Computed values

Within r2SCAN+U, triclinic Ba2O24Ti11 in #1 is found to have a formation energy from the elements of -3.32 eV/atom.
Within AMSET (on r2SCAN's bands), orthorhombic SiTe in #36 (light: sun, lifetime: 1, gap: HSE06, bands: semilocal) is found to have a μ_n in the cell of 237.3 cm²/(V s) and a hole mobility in the cell of 71.1 cm²/(V s).
Within DFT-r2SCAN, monoclinic Cr5Te8(31-2) surface is found to have an E_vac − E_F of 5.01 eV.
chalcopyrite GeSb2Zn(101) surface was studied in r2SCAN+rVV10, where its surface energy per unit area equals 0.74 J/m².
matlockite-type BaBrF was studied in DFT-r2SCAN, where its V/N equals 25.5 Å³ per atom. In experiments on it, the volume is 25.20 Å³/atom (diffraction).
tetragonal Bi2SiZn(103) surface in #122 was studied in r2SCAN+rVV10, where its surface energy per unit area equals 0.64 J/m².
tetragonal NbNi9Sc2 in #123 was studied in DFT-r2SCAN (remark: the magnetic order is undecided), where its largest local moment equals 0.12 μ_B, its saturation magnetization equals 0.02 T and its absolute DOS spin polarization at E_F equals 51 %.
Within DFT-HSE06, trigonal Eu2H6Mg in #164 is found to have a net magnetic moment μ of 1.56 μB per atom.
Ruddlesden-Popper O4SnSr2(110) surface in #139 was studied in DFT-r2SCAN, where its surface energy per unit area equals 1.07 J/m².
Within DFT-r2SCAN, Dy6Mn23 in Fm-3m (remark: 4f moments left out) is found to have a largest local moment of 3.83 μ_B, a saturation magnetization of 0.79 T and an absolute DOS spin polarization at E_F of 82 %. When it is measured, the saturation moment per atom is 1.78 μB.
Within DFT-r2SCAN, hexagonal Pr5Sn3 in #193 (treated as non-magnetic) is found to have a theoretical density of 6.67 g/cm^3 and an electronic DOS g(E_F) of 0.718 per eV per atom.
Within DFT-r2SCAN, Li3V5O8 in R-3m is found to have a shear modulus of elasticity of 88 GPa and a Young's modulus (Y) of 222 GPa.